{"compound": "Ti2Si", "space_group": "P63/mmc", "system": "interstitial O", "method": "r2SCAN", "binding energy of an extra oxygen atom to the host lattice [eV]": 2.88, "ΔV_rel(O_i) [Å³]": 8.7, "Δμ_tot of the cell upon incorporation of a single O atom [μ_B]": 0.00}
{"compound": "HfSnO4", "space_group": "#10", "method": "the study of doping limits (r²SCAN, against HSE06's band edges)", "n-type doping limit below the conduction band minimum [eV]": -1.11}
{"compound": "Ca4TiN4", "space_group": "#2", "method": "HSE06", "theoretical smallest direct band-gap energy Eg,dir [eV]": 2.63}
{"compound": "Y7Th2C3N3F6", "space_group": "#8", "method": "r2SCAN", "density [g/cm3]": 6.63, "ΔE vs. competing phases [meV/atom]": 29, "cohesive energy of the solid [eV per atom]": 6.39, "electronic DOS g(EF) [per eV per atom]": 0.15}
{"compound": "Ca3PbO", "space_group": "#194", "system": "H at an interstitial site (H_i)", "method": "a hydrogen-like model (on r²SCAN's band mass)", "remark": "a hydrogen-like estimate", "HSE06 acceptor ionisation energy of the defect, measured from the top of the valence band [eV]": 0.00, "distance of the deepest charge transition level from the closer band edge, calculated with HSE06 [eV]": 0.00}
{"compound": "Lu2Co(SO4)2(TeO3)2", "space_group": "#2", "method": "r²SCAN+U", "remark": "the magnetic order is undecided", "magnetic moment [μ_B/atom]": 0.14}
{"compound": "Hf5ZrS8(101)", "space_group": "#6", "method": "the study of adsorption in BEEF-vdW (on RPBE's structures)", "Bayesian error estimate σ for the adsorption energy of hydrogen (BEEF-vdW) [eV]": 0.13}
{"compound": "Ba6Ti4Nb4O19", "space_group": "#42", "method": "r2SCAN", "bulk modulus K [GPa]": 133}
{"compound": "Y3Cu4Si4(011)", "space_group": "#71", "method": "r2SCAN", "vacuum work function [eV]": 3.67}
{"compound": "MgTa2O6", "space_group": "#60", "experiment": "MgTa2O6 (P42/mnm): bulk modulus = 205.8 GPa (powder, high-pressure synchrotron X-ray diffraction)", "method": "r2SCAN", "bulk modulus K [GPa]": 184}
{"compound": "Bi4Si3O12", "space_group": "I-43d", "experiment": "density = 6.6 g/cm³ (eulytite, 298 K)", "method": "r2SCAN", "density [g/cm3]": 6.74, "ΔE vs. competing phases [meV/atom]": -24, "cohesive energy of the solid [eV per atom]": 5.19}
{"compound": "Li7BiTe2", "space_group": "#71", "method": "r²SCAN+rVV10", "heat of formation [eV per atom]": -0.92}
{"compound": "Ti4GaC3Bi", "space_group": "#160", "method": "r2SCAN", "density [g/cm3]": 6.79, "cohesive energy of the solid [eV per atom]": 5.91, "electronic DOS g(EF) [per eV per atom]": 0.255}
{"compound": "Ag3Ga2Te5", "space_group": "#5", "method": "r2SCAN", "heat of formation [eV per atom]": -0.26}
{"compound": "Ti(NO3)4", "space_group": "#14", "method": "r²SCAN+rVV10", "depth of the electron polaron state below the conduction band minimum [eV]": 0.66, "electron self-trapping energy [eV]": 0.31}
{"compound": "La3IrO7", "space_group": "#63", "method": "HSE06", "theoretical E_gap [eV]": 1.38}
{"compound": "Cu2S", "space_group": "#194", "experiment": "Cu2S (P43212): volume = 15.02 Å³/atom (diffraction)", "method": "HSE06+D3", "mean atomic volume [Å^3/atom]": 14.2}
{"compound": "Zr2Sb2O7", "space_group": "#15", "method": "r2SCAN", "mean atomic volume [Å^3/atom]": 14.2}
{"compound": "K3Au2In5", "space_group": "Ibam", "system": "(110) surface", "method": "r2SCAN", "γ_surf [J/m²]": 0.34}
{"compound": "Hf2Ta4Rh7Sb7(-321)", "space_group": "#1", "method": "r2SCAN", "remark": "may be polar", "γ_surf [J/m²]": 1.77}
{"compound": "BaAc2O4(001)", "space_group": "#62", "method": "r2SCAN", "r2SCAN molecular adsorption energy of CH4 [eV]": -0.15}
{"compound": "Ti2InO", "space_group": "P-3m1", "method": "r2SCAN", "mean atomic volume [Å^3/atom]": 14.7}
{"compound": "Ba2Sr2Ca2H7Cl4F", "space_group": "#25", "method": "r2SCAN", "bulk modulus K [GPa]": 43}
{"compound": "Ba2BiAlS5", "space_group": "Pnma", "method": "r²SCAN+rVV10", "magnetic moment [μ_B/atom]": 0.00}